Within r2SCAN meta-GGA, a neutral Fe interstitial in Sr2FeH6 (space group Fm-3m) (36-atom cell) is found to have a maximum atomic displacement in the host lattice of 0.143 angstrom. the LuAl₃(0001) surface (space group #194) (t_film = 6.9 Å) was studied in BLYP (remark: doubtful: it includes the strain energy of another functional's geometry), where its γ_surf equals 0.79 J/m2. Al3PAs2 (space group P3m1) was studied in r2SCAN meta-GGA, where its calculated largest spacing between adjacent energy levels near the Fermi level equals 1.744 eV and its calculated electronic gap between occupied and empty levels equals 1.744 eV. alpha-LiFeO2-type lithium indium oxide was studied in DFT (PBEsol), where its calculated largest spacing between adjacent energy levels near the Fermi level equals 1.707 eV and its calculated electronic gap between occupied and empty levels equals 1.707 eV. When it is measured, the band gap is 4.0 eV (tetragonal, powder, UV-vis diffuse reflectance). Within r2SCAN meta-GGA, Ag3AsO4 (space group P-43n) is found to have a cell volume per atom of 14.5 Å³ per atom. In experiments on it, the volume is 14.31 Å³/atom (diffraction). WMoTe₄ (space group #31) was studied in PBE+D3(BJ), where its cell length a equals 3.485 angstrom, its length of lattice vector b equals 6.293 angstrom, its c equals 13.41 angstrom, its crystallographic density D_x equals 8.923 g cm⁻³, its nearest-neighbor distance averaged over all atoms equals 2.738 angstrom and its average layer spacing d_avg equals 6.704 angstrom. Na₄MgCdCl₈ (space group #10) was studied in TPSS (remark: doubtful: it includes the strain energy of another functional's geometry), where its energy of mixing ΔE_mix (reference states: Na₂CdCl₄ and Na₂MgCl₄, both in space group Pbam) equals 1.446 meV per atom. Within DFT-LDA, the CsCl-type iron monoaluminide(110) surface (t_film = 10.2 Å) is found to have an E_vac − E_F of 4.74 eV. GaAl₂N₃ (space group #156) was studied in TASK, where its calculated largest spacing between adjacent energy levels near the Fermi level equals 4.360 eV and its calculated electronic gap between occupied and empty levels equals 4.360 eV. Experiment gives GaAl2N3 (alloy, P63mc) a band gap of 4.87 eV (film, optical transmittance and reflectance). the orthorhombic lanthanum titanium trioxide(001) surface (space group #62) (t_film = 5.5 Å) was studied in DFT (PBE), where its calculated energy band gap equals 0.00 eV. In the lab, bulk LaTiO3 (Pnma) shows a band gap of 0.2 eV (300 K, optical conductivity). Within r2SCAN+D3(BJ), Hf₄TiSnS₁₂ (space group #2) is found to have a crystallographic density D_x of 5.328 g cm⁻³, a nearest-neighbor distance averaged over all atoms of 2.502 angstrom, a cell length a of 6.878 angstrom, a length of lattice vector b of 6.879 angstrom, a c of 9.506 angstrom and an average distance between Sn and its 6 nearest neighbours of 2.557 angstrom. Within MACE-MPA-0 (machine-learned potential), the PtNiGeSi(010) surface (space group #11) (t_film = 7.1 Å) is found to have a γ_surf of 1.32 J/m2.